Calculated properties

When GaAlNP in P3m1 (ε_[11-20] = -2.4%, uniaxial) is calculated with PBEsol, the mean atomic volume is 15.3 Å3/atom. We ran PET-MAD-S 1.6 (machine-learned potential) on the zirconium tantalum tungsten silicide ZrTaWSi6 in P2 (ε_[010] = -1.5%, uniaxial) and found that its mean atomic volume is 14.4 Å3/atom. When H2O in Cmc21 is calculated with PBE+D3(BJ), the mean atomic volume is 9.6 Å3/atom. When H2O (Cmc21) is measured, the volume is 10.72 Å³/atom (diffraction). When Sn3V2S2Se8 in P3m1 is calculated with PET-OMat-S (machine-learned potential) (remark: doubtful: it includes the strain energy of another functional's geometry), the formation energy from the elements is -0.39 eV per atom. When Sc5AlN6 in R32 is calculated with r2SCAN, the hole conductivity effective mass (directional harmonic mean) is 0.392 m_e. When AuPb4 in Ccce is calculated with PBEsol, the maximum first-shell Au–neighbour separation r_max is 2.999 Å. We ran HSE06 on the sodium magnesium antimonide NaMgSb in P4/nmm and found that its calculated minimum direct energy gap is 1.732 eV. When Sr2GaMnO5F in Pmmm (+4.5% shear deformation between [100] and [001]) is calculated with PBE (remark: not the ground state; doubtful), the electronic density of states near the Fermi level (within about 0.2 eV) is 0.097 states/eV per atom and the DOS spin polarization near EF is 67.60 %. When Cd2ZnSeTe2 in P3m1 ((0001) biaxial strain, ε = +1.5%) is calculated with HSE06@PBE, the calculated E_gap is 1.17 eV. We ran PBEsol on In3As2Sb in P3m1 (ε_[11-20] = +1.5%, uniaxial) and found that its calculated E_gap is 0.00 eV. We ran PET-MAD-S 1.6 (machine-learned potential) on the gallium aluminum oxide GaAlO3 in R3c ((0001) biaxial strain, ε = -0.5%) and found that its mean atomic volume is 9.0 Å3/atom. We ran r2SCAN on Tl2AuCuO2 in C2/m and found that its B0 is 22 GPa.